{"formula": "Al3 As1 N1 P1", "sg": "Imm2, #44", "case": "at p = 10 GPa", "xc": "HSE", "calculated VBM–CBM gap [eV]": 1.43}
{"formula": "w-InN", "case": "strained +4.5% in shear between [1-100] and [0001]", "measured": "unstrained InN (wurtzite, P63mc): band gap 0.69 eV (298 K)", "xc": "HSE", "calculated VBM–CBM gap [eV]": 0.60}
{"formula": "Mo3 Ta1 V2", "sg": "Cmmm, #65", "xc": "r²SCAN", "calculated VBM–CBM gap [eV]": 0.00}
{"formula": "Ag1 Cu1 In2 Se4", "sg": "I-42m, #121", "measured": "Ag1 Cu1 In2 Se4 (alloy, I-42d): band gap 1.14 eV (film, optical absorption)", "xc": "HSE", "calculated VBM–CBM gap [eV]": 0.62}
{"formula": "Cs2 I4 In1 K1", "sg": "P2/m, #10", "xc": "HSE", "calculated VBM–CBM gap [eV]": 3.59}
{"formula": "B1 In3 N4", "sg": "P-43m, #215", "xc": "HSE", "calculated VBM–CBM gap [eV]": 0.74}
{"formula": "Ba1 O9 Si4", "sg": "C2, #5", "xc": "mTASK", "calculated VBM–CBM gap [eV]": 7.67}
{"formula": "ordered Sc0.5In0.25Ga0.25N", "sg": "P3m1, #156", "case": "ε = +1.6% along [0001], all other strain components zero", "xc": "r²SCAN", "calculated VBM–CBM gap [eV]": 1.67}